Calculated properties

Calculations on MnNi6Pt5 (space group #123) (-1% (001) biaxial strain) with DFT-PBEsol yield a volume of 12.6 Å³/atom.
With MACE-MPA-0 (machine-learned potential), we obtain for calcite-type CO3Zn (+1.6% (0001) biaxial strain) a volume of 10.0 Å³/atom. In the lab, unstrained CO3Zn (R-3c) shows a volume of 9.39 Å³/atom (diffraction).
Calculations on Hf3Zn (space group #25) with DFT-PBEsol yield a volume of 19.7 Å³/atom.
Calculations on AlNi2O6V (space group #146) with MACE-MPA-0 (machine-learned potential) yield a volume of 9.7 Å³/atom.
Calculations on Ge4Si3Sn (space group #215) (+2% (001) biaxial strain) with GFN1-xTB (tight binding) yield a volume of 24.5 Å³/atom.
Calculations on HfO6Sr2Ti (space group #123) with DFT-r2SCAN yield a volume of 13.0 Å³/atom.
With DFT-r2SCAN, we obtain for N2TaW (space group #25) (+0.75% (001) biaxial strain) a volume of 10.6 Å³/atom.
With DFT-r2SCAN, we obtain for Al2LuO6Y (space group #121) (at p = 15 GPa) a volume of 9.3 Å³/atom.